DFT results

At the r²SCAN+rVV10 level, orthorhombic Cs4Br9Cl3 in Pmn21, No. 31 shows an E_form of -1.20 eV per atom.

According to r²SCAN+rVV10, LiLaS2 in P2/m (no spin) has an E_form of -2.06 eV per atom.

According to r2SCAN, Er2Pd6Be in Fm-3m has an E_form of -0.95 eV per atom.

At the r2SCAN level, tetragonal Li2MgF4 (lithium magnesium fluoride) in P4122, No. 91 shows an E_form of -3.44 eV per atom.

According to HSE06, trigonal calcium metatantalate in P-31m, No. 162 has an E_form of -3.09 eV per atom.

At the r2SCAN level, Na4Ca(CN2)3 in Im-3m shows an E_form of -0.73 eV per atom.

At the r²SCAN+rVV10 level, RbICl in I4/mmm shows an E_form of -1.51 eV per atom.

According to r²SCAN+rVV10, Li4Ge3Te6 in C2 has an E_form of -0.54 eV per atom.

At the r²SCAN+rVV10 level, PdTl in P6/mmm shows an E_form of -0.24 eV per atom.

According to PBEsol, orthorhombic Mg2IrH2 (magnesium iridium hydride) in Cmcm, No. 63 has an E_form of -0.40 eV per atom.

According to r2SCAN, rhombohedral Na-Au-Sn compound Na2Au3Sn in R-3m, No. 166 has an E_form of -0.35 eV per atom.

At the r2SCAN level, hexagonal Ba-Ni-Sn compound BaNi2Sn in P63/mmc, No. 194 shows an E_form of -0.30 eV per atom.

At the r2SCAN level, tetragonal Ti-Co-Al compound Ti2CoAl3 in P4/mmm, No. 123 shows an E_form of -0.47 eV per atom.

According to r2SCAN, orthorhombic Sc2TeS2 in Immm, No. 71 has an E_form of -1.93 eV per atom.

At the vdW-DF3-opt2 level, tetragonal yttrium oxide bromide in P4/nmm, No. 129 shows an E_form of -3.10 eV per atom.

At the r2SCAN level, rhombohedral Sr2MgTeO6 in R-3, No. 148 shows an E_form of -2.55 eV per atom.

At the r2SCAN level, cubic Rb2CuScBr6 (rubidium copper scandium bromide) in Fm-3m, No. 225 shows an E_form of -1.65 eV per atom.

According to r2SCAN, tetragonal barium titanium oxide in I4cm, No. 108 has an E_form of -3.41 eV per atom. Experiment gives BaTiO3 (P4mm) a formation enthalpy of -1660 kJ/mol (298 K, Barin's thermochemical tables).

At the r2SCAN level, TiNb2Ge in P42/mmc shows an E_form of -0.35 eV per atom.

At the r²SCAN+rVV10 level, orthorhombic Na4Si5O12 in Ima2, No. 46 shows an E_form of -2.78 eV per atom.

According to r2SCAN, ThRh3B in P-6m2 has an E_form of -0.68 eV per atom.

At the r2SCAN level, LiCa3AsO6 in R-3c shows an E_form of -2.64 eV per atom.

At the r2SCAN level, Mo3Ir4Sn8 in P-3m1 shows an E_form of -0.10 eV per atom.

At the r²SCAN+rVV10 level, monoclinic Li2Br3(ClO4) in P2, No. 3 shows an E_form of -0.70 eV per atom.